First-principles data

LDA predicts that HfTiSb (P4/nmm) has an E_form of -0.59 eV per atom.
r²SCAN predicts that PbZnSeTe (Cc) (remark: doubtful: this method may have relaxed the cell to another structure than the given one) has an average electron effective mass of 0.31 m_0.
r²SCAN gives Ba2 Bi1 In1 O6 (#148) an E_form of -2.14 eV per atom.
BEEF-vdW predicts that Cd3Ga3Sb3SeS2 (Cm) has an E_form of -0.41 eV per atom.
r²SCAN predicts that Ge1 Si1 Ti2 Zr2 (#99) has a calculated band gap Eg of 0.00 eV.
r²SCAN predicts that Cu4 In1 La1 (#216) (+2% (001) biaxial strain, out-of-plane dimension fixed) (remark: without LO-TO splitting) has a highest Γ-point phonon frequency of 192 cm-1.
SCAN+rVV10 predicts that Hf1 O8 Sn3 (#21) (remark: doubtful: it includes the strain energy of another functional's geometry) has an E_form of -2.34 eV per atom.
PET-OMAD-S+D3(BJ) (machine-learned potential) predicts that Na1 S1 Se1 Y1 (#160) has a K0 of 49 GPa.
HSE gives ordered TaGe0.5Si1.5 (#99) a K0 of 188 GPa.
r²SCAN predicts that As2 Ba2 In2 P2 Sr1 (#8) has an E_form of -1.03 eV per atom.
SevenNet-0 (machine-learned potential) predicts that F1 Se1 Y1 (#186) has a mean atomic volume of 21.6 Å³ per atom. As measured, F1 Se1 Y1 (Pnma) has a volume of 21.28 Å³/atom (diffraction).
PBEsol+D3 gives Ga1 In1 S1 Te1 (#164) (-0.5% (0001) biaxial strain) a calculated band gap Eg of 0.00 eV.
PBEsol+DMFT gives Cu1 Ti1 W1 (#129) a max. long-lived d moment (PM state) of 0.083 μ_B, a largest instantaneous d-shell magnetic moment of 1.619 μ_B and a quasi-particle mass in units of the bare band mass of 1.080.
PET-OMAD-S (machine-learned potential) gives Be1 Mg4 S4 Te1 (#160) a single-crystal elastic constant C44 of 10.59 GPa, a νH of 0.376, a longitudinal sound speed in the polycrystalline material of 5.218 km/s, a polycrystalline shear wave velocity of 2.326 km/s and a θD from elastic constants of 276.3 K.
optB88-vdW predicts that Pb1 Se2 Sn1 (#186) (remark: doubtful: it relaxed to a cell whose proportions differ from the given one's by over 8%) has a calculated band gap Eg of 0.69 eV.
GGA-PBEsol predicts that Al4 Co1 (#139) has a lattice parameter along the a axis of 2.762 angstrom, a unit-cell edge length c of 18.70 angstrom, a density of 3.883 g/cm^3 and a mean nearest-neighbor separation of 2.575 angstrom.
HSE gives As5 B4 Ga1 (#8) a mean atomic volume of 15.2 Å³ per atom.
PET-OMat-S (machine-learned potential) predicts that Si6 Ta2 Zr1 (#21) has a mean atomic volume of 15.3 Å³ per atom.
r²SCAN predicts that Be2 Cd1 Hg1 Te4 (#156) has a harmonic mean of the directional hole effective masses of 0.251 m_0.
r²SCAN+D3(BJ)-ATM gives La1 Nb1 S4 (#88) (remark: doubtful: it includes the strain energy of another functional's geometry) an E_form of -1.65 eV per atom.
HSE predicts that chalcopyrite AgGaSe2 (pressurized to 6 GPa) has a calculated direct gap Eg,dir of 1.640 eV. Measurements on AgGaSe2 (chalcopyrite, I-42d) at ambient pressure find a band gap of 1.83 eV (300 K).
HSE predicts that Sc1 Ta2 (#227) has a mean atomic volume of 20.6 Å³ per atom.
DD-r²SCANH predicts that ordered Sc0.5Ga0.5N (#8) (-1% strain applied along the [010] axis) has a calculated band gap Eg of 3.47 eV.
LDA gives Co1 Ga1 Mn1 (#107) a DOS within ~0.2 eV of EF of 1.154 states/eV per atom, a Fermi-surface average of vF of 1.935 10⁵ m/s, a spin polarization near EF of -36.11 % and a largest on-site spin moment of 2.472 μ_B.